Q: What does r2SCAN meta-GGA give for tetragonal Pd<sub>5</sub>HfGe (space group P4/mmm, #123)?
A: The shear modulus is 68 GPa and the Young's modulus is 180 GPa.

Q: What does r²SCANh give for Ga2SiS (space group I-42d)?
A: The static permittivity is 13.2.

Task: estimate the HSE06 hybrid DFT result for monoclinic HgKSbS<sub>3</sub> (space group C2/c, #15).
Answer: theoretical least direct gap 2.84 eV and theoretical band gap with spin-orbit coupling 2.68 eV

Q: What does TASK give for wurtz-stannite CdLi<sub>2</sub>GeO<sub>4</sub>?
A: The theoretical excess of the least direct gap over the band gap in TASK is 0.17 eV.

Task: estimate the DD-RSH-CAM with spin-orbit coupling result for chalcopyrite GaCuS<sub>2</sub>.
Answer: theoretical band gap 2.76 eV
Experimentally, it has a band gap of 2.43 eV (chalcopyrite).

Q: What does r2SCAN meta-GGA give for the (100) surface of Y3In5O12 (space group Ia-3d) (remark: may be polar)?
A: The surface energy is 1.61 J/m2.

Task: estimate the Boltzmann equation in the hybrid HSE06 result for cubic Ag<sub>2</sub>Pd<sub>6</sub>S (space group Fm-3m, #225) (temperature: 300).
Answer: mean width of the phonons, as a share of their frequency, at 300 K by the Boltzmann equation in HSE06 3.06 % and share of the lattice thermal conductivity that is tunnelling between modes at 300 K by the Boltzmann equation in HSE06 12.99 %

Q: What does optB86b-vdW give for Ir3Se8 (space group R-3)?
A: The density is 9.25 g/cm³, the energy above competing phases is -35 meV/atom and the states at Fermi level is 0.34 per eV per atom.

Q: What does r2SCAN meta-GGA give for TiNbRe2 (space group Fm-3m)?
A: The volume is 15.6 Å³/atom.

Q: What does r²SCAN+rVV10 give for rhombohedral GaCdSbS (space group R3m, #160)?
A: The theoretical least direct gap is 0.52 eV.

Task: estimate the r2SCAN meta-GGA result for Sc3TiNi4 (space group P4/mmm).
Answer: net moment 0.00 μB/atom

Q: What does r2SCAN meta-GGA give for the (103) face of tetragonal Sn<sub>2</sub>Ag<sub>6</sub>Sr (space group P4/mmm, #123)?
A: The work function is 4.07 eV.